Within PBE, MgIrP2 in R3m (under 2 GPa) is found to have a lattice constant a of 3.845 Å, a lattice constant c of 19.25 Å, a density of 5.629 g/cm³, a mean distance to the nearest neighbour of 2.312 Å, a shortest distance from Mg to its first shell of neighbours of 2.485 Å and a longest distance from Mg to its first shell of neighbours of 2.576 Å.

Within PBE, RhCo2Ni in Pmm2 is found to have a lattice constant a of 2.596 Å, a lattice constant b of 4.120 Å, a lattice constant c of 4.439 Å, a density of 9.774 g/cm³ and a mean distance to the nearest neighbour of 2.528 Å.

Within PBEsol, IrCo2NiAl4 in Pmm2 is found to have a lattice constant a of 2.893 Å, a lattice constant b of 4.085 Å, a lattice constant c of 8.140 Å, a density of 8.228 g/cm³ and a mean distance to the nearest neighbour of 2.459 Å.

Within PBE+D3(BJ), ordered Sb2S0.5Te2.5 in Pm (+1.5% axial strain in the [001] direction) is found to have a lattice constant a of 7.260 Å, a lattice constant b of 4.189 Å, a lattice constant c of 10.32 Å, a density of 6.291 g/cm³, a mean distance to the nearest neighbour of 2.913 Å and a shortest distance from Te to its first shell of neighbours of 2.976 Å.

Within PBE, Cd2SeSO8 in Amm2 (biaxially strained by -1.6% in the (001) plane) is found to have a lattice constant a of 7.238 Å, a lattice constant b of 5.471 Å, a lattice constant c of 8.671 Å, a density of 4.486 g/cm³, a mean distance to the nearest neighbour of 1.698 Å and a shortest distance from Se to its first shell of neighbours of 1.653 Å.

Within PBE, ordered In0.75Ga0.25N in P3m1 is found to have a lattice constant a of 3.493 Å, a lattice constant c of 11.37 Å, a density of 6.499 g/cm³, a mean distance to the nearest neighbour of 2.098 Å, a shortest distance from N to its first shell of neighbours of 1.952 Å and a longest distance from N to its first shell of neighbours of 2.204 Å.

Within PBEsol, alpha-quartz SiO2 (biaxially strained by -0.75% in the (11-20) plane) is found to have a lattice constant a of 4.917 Å, a lattice constant c of 5.394 Å, a density of 2.639 g/cm³, a mean distance to the nearest neighbour of 1.616 Å, a shortest distance from Si to its first shell of neighbours of 1.616 Å and a longest distance from Si to its first shell of neighbours of 1.620 Å. In experiments on unstrained SiO2 (low quartz (α-quartz), P3121), a = 4.913 Å. In experiments on unstrained SiO2 (quartz, P3121), the density is 2.7 g/cm³ (specific gravity).

TiTaSiGe in Pmm2 (biaxially strained by -1.6% in the (010) plane) was studied in PBEsol, where its lattice constant a equals 3.458 Å, its lattice constant b equals 7.735 Å, its lattice constant c equals 4.559 Å, its density equals 8.973 g/cm³, its mean distance to the nearest neighbour equals 2.584 Å and its shortest distance from Ta to its first shell of neighbours equals 2.568 Å.

Cd4PTe2Br in Pmm2 was studied in PBE, where its lattice constant a equals 4.555 Å, its lattice constant b equals 9.348 Å, its lattice constant c equals 6.396 Å, its density equals 4.974 g/cm³ and its mean distance to the nearest neighbour equals 2.657 Å.

Within PBEsol, Sn2GeSi3N8 in Pm (biaxially strained by -0.5% in the (001) plane) is found to have a lattice constant a of 7.993 Å, a lattice constant b of 3.069 Å, a lattice constant c of 8.118 Å, a density of 4.794 g/cm³, a mean distance to the nearest neighbour of 1.789 Å and a shortest distance from Si to its first shell of neighbours of 1.724 Å.

Within PBE, Sm2Fe3Zn3Si3 in Amm2 is found to have a lattice constant a of 3.973 Å, a lattice constant b of 12.71 Å and a lattice constant c of 7.336 Å.

Within PBE+D3(BJ), HfZrSSe3 in P3m1 (biaxially strained by -0.75% in the (0001) plane) is found to have a lattice constant a of 3.673 Å, a lattice constant c of 11.99 Å, a density of 6.385 g/cm³, a mean distance to the nearest neighbour of 2.627 Å, a shortest distance from Hf to its first shell of neighbours of 2.657 Å and a longest distance from Hf to its first shell of neighbours of 2.658 Å.

Within PBE+D3(BJ), Sb2Se3 in Pnma is found to have a lattice constant a of 11.68 Å, a lattice constant b of 3.987 Å, a lattice constant c of 11.32 Å, a density of 6.052 g/cm³, a mean distance to the nearest neighbour of 2.691 Å and a shortest distance from Sb to its first shell of neighbours of 2.640 Å. When it is measured, a = 11.775, b = 3.975, c = 11.626 Å (orthorhombic, 300 K, Pnma setting, powder XRD, on the paper's own axes) and the density is 5.848 g/cm³.

InGaPSb in Pmm2 (biaxially strained by -1.2% in the (100) plane) was studied in PBEsol, where its lattice constant a equals 4.220 Å, its lattice constant b equals 4.202 Å, its lattice constant c equals 5.958 Å, its density equals 5.300 g/cm³, its mean distance to the nearest neighbour equals 2.507 Å and its shortest distance from Sb to its first shell of neighbours equals 2.598 Å.

Tl2Ga2SSe3 in P3m1 was studied in PBE+D3(BJ), where its lattice constant a equals 3.914 Å, its lattice constant c equals 16.05 Å, its density equals 6.376 g/cm³, its mean distance to the nearest neighbour equals 2.573 Å, its shortest distance from Ga to its first shell of neighbours equals 2.521 Å and its longest distance from Ga to its first shell of neighbours equals 2.634 Å.

Within LDA, Ti5Al2C3 in R-3m (biaxially strained by +1% in the (0001) plane) is found to have a lattice constant a of 3.053 Å, a lattice constant c of 47.50 Å, a density of 4.278 g/cm³, a mean distance to the nearest neighbour of 2.233 Å, a shortest distance from C to its first shell of neighbours of 2.051 Å and a longest distance from C to its first shell of neighbours of 2.171 Å. Measurements on unstrained Ti5Al2C3 (R-3m) find a = 3.064, c = 48.23 Å (powder, X-ray diffraction).

Within PBE, HfZrO4 in C2/m (+1% biaxial strain in the (010) plane) is found to have a lattice constant a of 12.08 Å, a lattice constant b of 3.573 Å, a lattice constant c of 6.308 Å, a density of 8.270 g/cm³, a mean distance to the nearest neighbour of 2.206 Å and a shortest distance from Hf to its first shell of neighbours of 2.204 Å.

Sr2Hg4CdIn in R-3m (+0.8% axial strain in the [1-100] direction) was studied in PBEsol, where its lattice constant a equals 5.248 Å, its lattice constant c equals 25.67 Å, its density equals 9.859 g/cm³, its mean distance to the nearest neighbour equals 3.175 Å, its shortest distance from In to its first shell of neighbours equals 3.209 Å and its longest distance from In to its first shell of neighbours equals 3.712 Å.

HfZr2NbO8 in Pmm2 (-1.5% uniaxial strain along [100]) was studied in PBEsol, where its lattice constant a equals 3.508 Å, its lattice constant b equals 3.592 Å, its lattice constant c equals 10.23 Å, its density equals 7.493 g/cm³, its mean distance to the nearest neighbour equals 2.052 Å and its shortest distance from Hf to its first shell of neighbours equals 2.047 Å.

ZnS in P3m1 (-1% biaxial strain in the (0001) plane) was studied in PBEsol, where its lattice constant a equals 3.750 Å, its lattice constant c equals 43.64 Å, its density equals 4.263 g/cm³, its mean distance to the nearest neighbour equals 2.308 Å, its shortest distance from Zn to its first shell of neighbours equals 2.308 Å and its longest distance from Zn to its first shell of neighbours equals 2.320 Å. In experiments on unstrained ZnS (phase not stated), the density is 4.04 g/cm³.

CoNiIn2 in P4/mmm was studied in LDA, where its lattice constant a equals 3.041 Å, its lattice constant c equals 6.184 Å, its density equals 10.09 g/cm³, its mean distance to the nearest neighbour equals 2.645 Å, its shortest distance from Co to its first shell of neighbours equals 2.642 Å and its longest distance from Co to its first shell of neighbours equals 2.642 Å.

Mo12Pt2AgAl in P2/m (biaxially strained by -1% in the (010) plane) was studied in PBE, where its lattice constant a equals 7.006 Å, its lattice constant b equals 5.047 Å, its lattice constant c equals 7.015 Å, its density equals 11.22 g/cm³, its mean distance to the nearest neighbour equals 2.537 Å and its shortest distance from Al to its first shell of neighbours equals 2.734 Å.

WMoSTe3 in P3m1 was studied in rVV10, where its lattice constant a equals 3.492 Å, its lattice constant c equals 13.82 Å, its density equals 7.904 g/cm³, its mean distance to the nearest neighbour equals 2.664 Å, its shortest distance from Te to its first shell of neighbours equals 2.744 Å and its longest distance from Te to its first shell of neighbours equals 2.768 Å.

TaPtSe4 in P2/m was studied in r2SCAN+D3(BJ), where its lattice constant a equals 5.954 Å, its lattice constant b equals 3.644 Å, its lattice constant c equals 6.275 Å, its density equals 8.439 g/cm³, its mean distance to the nearest neighbour equals 2.547 Å and its β of the conventional cell equals 90.23 °.